DFT results

Sr2MnCoO6 in Fm-3m, No. 225, uniaxial strain ∥ [110]: -2.4%, transverse dimensions constant by PBE => mean nearest-neighbour distance 2.054 Å, minimum first-shell distance around O 1.900 Å, longest O–X distance (X = first-shell neighbor) 1.931 Å
CrPSe4, sheet, +6% biaxial strain in its plane by PBEsol => electron affinity (EA) 5.27 eV
Cs2AgTaS4 in Fddd, No. 70, +1.5% [100] uniaxial strain by AM05 => hole conductivity effective mass (directional harmonic mean) 1.657 m0, strain energy Es 1.185 meV/atom, longitudinal stress in uniaxial tension (+) or compression (−) 0.762 GPa
NaSbS2 in R-3m by PBEsol (remark: doubtful) => hole conductivity effective mass (directional harmonic mean) 0.698 m0
CaSc2Si2 in P4mm by r2SCAN (remark: doubtful: the gap is so narrow that the bands may be inverted) => hole conductivity effective mass (directional harmonic mean) 0.500 m0
HfFeCoNi in Pmm2 by vdW-DF-cx => computed band-gap energy 0.00 eV
Pb2TeS in P4/mmm by r2SCAN => V/N 31.1 Å3/atom
TiPbCSn in P3m1, No. 156 by MACE-MPA-0 (machine-learned potential) => V/N 21.4 Å3/atom
NaAuBr2 in R-3m, at 0.5 GPa by PBEsol (remark: doubtful) => hole conductivity effective mass (directional harmonic mean) 0.889 m0
SrSnTi2O6 in P4mm by PBE+U => V/N 12.6 Å3/atom
HfTiGe2 in Pmma, No. 51, biaxially strained by +1.5% in the (001) plane by MACE-MPA-0 (machine-learned potential) (remark: doubtful) => V/N 17.8 Å3/atom
TiCo2Al in P4/mmm, No. 123 by PBE => V/N 12.4 Å3/atom
NbWCN in Pmma, No. 51 by PBE (remark: doubtful: it includes the strain energy of another functional's geometry) => E_f -0.52 eV/atom
Ce2SnS5 in Pbam, No. 55, +1% biaxial strain parallel to (100), zero out-of-plane strain by LDA (remark: doubtful) => average DOS within approximately ±0.4 eV of the Fermi level 1.210 states/eV per atom, spin polarization near EF 64.72 %
rhombohedral KAsF6 by r2SCAN => V/N 13.6 Å3/atom; vs expt.: volume = 14.17 Å³/atom (291 K, diffraction)
ZrTi4N5 in R-3m by MACE-MPA-0 (machine-learned potential) => isotropic shear modulus μ (Hill approximation) 149.8 GPa, VRH Young's modulus 375.3 GPa, C11 442.7 GPa, C12 144.0 GPa, C13 169.6 GPa, C33 424.9 GPa